First-principles data

Bi3Cd4Cs (No. 123) | TPSS | atomic volume: 34.4 Å³ per atom
C4H4GaI3N2 (P-1) | r2SCAN+D3(BJ) | atomic volume: 19.5 Å³ per atom; vs experimental value: volume 19.56 Å³/atom (123 K, diffraction)
InSb2Sn (No. 123), (001) biaxial strain, ε = -3% | optB88-vdW | atomic volume: 28.9 Å³ per atom
KScRu2O6 (P4/mmm) | SevenNet-l3i5 (machine-learned potential) | atomic volume: 11.9 Å³ per atom
In4CuO7 (C2/m), at 4 GPa | PET-OMat-S (machine-learned potential) | atomic volume: 13.6 Å³ per atom
BeHg2Te3 (No. 164) | r2SCAN | atomic volume: 25.3 Å³ per atom
Mn2Sc (No. 227) | HISS (remark: doubtful) | atomic volume: 20.9 Å³ per atom
CaGaLaPb (No. 38) | PBEsol | atomic volume: 29.2 Å³ per atom
SnTe (tin telluride) (No. 194) | r2SCAN | atomic volume: 32.9 Å³ per atom; vs experimental value: SnTe (Fm-3m): volume 31.45 Å³/atom (diffraction)
Nb6Ta (No. 139) | r2SCAN | atomic volume: 18.0 Å³ per atom
post-perovskite ferric oxide (No. 63), (001) biaxial strain, ε = -0.8% | MACE-MPA-0 (machine-learned potential) | atomic volume: 10.0 Å³ per atom; vs experimental value: unstrained Fe2O3 (R-3c): volume 10.09 Å³/atom (diffraction)
Pd4Ag (R-3m), +2% uniaxial strain along [11-20] | PBEsol | atomic volume: 15.0 Å³ per atom
HgSeTe4Zn4 (No. 1), (001) biaxial strain, ε = +0.8% | PBEsol | atomic volume: 28.2 Å³ per atom
B1 yttrium monoselenide, +0.8% [001] uniaxial strain | M06-SX | atomic volume: 23.9 Å³ per atom; vs experimental value: unstrained YSe (Fm-3m): volume 23.76 Å³/atom (diffraction)
rhombohedral Lu6MoO12 | PET-OMat-S+D3(BJ) (machine-learned potential) | atomic volume: 12.6 Å³ per atom
C2CrMo3N2 (No. 156) | MACE-MPA-0 (machine-learned potential) | atomic volume: 9.7 Å³ per atom
Cs2Li4O6U (No. 164) | r2SCAN | atomic volume: 14.8 Å³ per atom
Mo2Se8SnZr (No. 10), under 4 GPa pressure | rev-vdW-DF2 | atomic volume: 21.1 Å³ per atom
O6ScY3 (No. 146), +1.6% [0001] uniaxial strain | PET-OMAD-S (machine-learned potential) | atomic volume: 13.6 Å³ per atom
Al6Si5 (No. 167), under 15 GPa pressure | PBEsol | atomic volume: 16.5 Å³ per atom
Co2PtSi5Ti (No. 156) | PBEsol | atomic volume: 14.1 Å³ per atom
epsilon-titanium monoxide | SevenNet-l3i5 (machine-learned potential) | atomic volume: 10.5 Å³ per atom; vs experimental value: TiO (Fm-3m): volume 9.89 Å³/atom (diffraction)
S2Se4TaW2 (No. 156) | rev-vdW-DF2 | atomic volume: 20.7 Å³ per atom
Zn4Be3S6Se (R3m) | PET-OMat-S (machine-learned potential) | atomic volume: 18.1 Å³ per atom
FeNi6W (No. 123) | PET-OMat-S (machine-learned potential) | atomic volume: 11.5 Å³ per atom
stannite copper cadmium tin sulfide, +1% [100] uniaxial strain | HSE06 | atomic volume: 21.6 Å³ per atom
Br6SnTi (No. 12) | rev-vdW-DF2 | atomic volume: 30.7 Å³ per atom
PbZrO3 (lead zirconate) (No. 167) | PBEsol | atomic volume: 14.0 Å³ per atom; vs experimental value: PbZrO3 (Pbam): volume 14.25 Å³/atom (300 K, diffraction)
Cd2Cu9Ge (No. 123) | PBEsol | atomic volume: 12.9 Å³ per atom
Cs2SeS2 (Cmc21) | PBEsol | atomic volume: 33.3 Å³ per atom
N2TaW (No. 164) | revTPSS | atomic volume: 10.4 Å³ per atom
SrAg2GeS2Se2 (P1), P1 order with 56% unlike pairs | PET-OMAD-S (machine-learned potential) | atomic volume: 23.2 Å³ per atom